First-principles data

crystal	symmetry	case	method	remark	largest spin moment on one atom [μB]	experimental value
CeO (cerium monoxide)	R3m	-	PBEsol	not the ground state	0.864	-
NiCO3 (nickel carbonate)	R-3c	-	PBEsol	-	1.509	ordered moment 1.9 μB (for Ni, at 4.5 K, by neutron diffraction, on a powder)
Eu3FeO	Pm-3m	-	PW91	-	7.286	-
CdNiF4	I4/mcm	-	r2SCAN	-	1.770	-
Cs2F6FeNa	Fm-3m	-	AM05	-	3.885	-
Mn2O8SSe	Amm2	-	PBE+U	-	4.679	-
GdRe6Sn6	P6/mmm	-	PBE+U	-	6.920	-
Fe3In8Ni2	I-42m	-	PBE	-	2.570	-
alpha-bismuth ferrite	-	P = 2.5 GPa	LAK	-	4.023	BiFeO3 (R3c): ordered moment 3.9 μB (for Fe, give or take 0.2, including the spin that spreads onto neighbouring oxygen, at 5 K, by inelastic neutron scattering, on a single crystal)
Li2MnF6 (lithium hexafluoromanganate(IV))	Cmmm	-	PBE+U	-	2.897	-
MnS5Zn4	P3m1	-	PBE	-	4.198	-
Ba2FeTaO6 (barium iron tantalate)	Fm-3m	-	PBE+U	-	4.300	-
MnPS3 (manganese phosphorus trisulfide)	C2/m	(001) in-plane biaxial strain of -1.5%	LDA	-	4.095	unstrained MnPS3 (monoclinic layered, antiferromagnetic, C2/m): ordered moment 4.43 μB (for Mn, neutron powder diffraction)
MnNi2O6Se	R3	-	PBE+U	-	4.590	-
FFeO3Te	P2_1/c	-	PBE+U	-	4.330	-
CrNaP2S7	C2	-	HSE06	-	3.003	-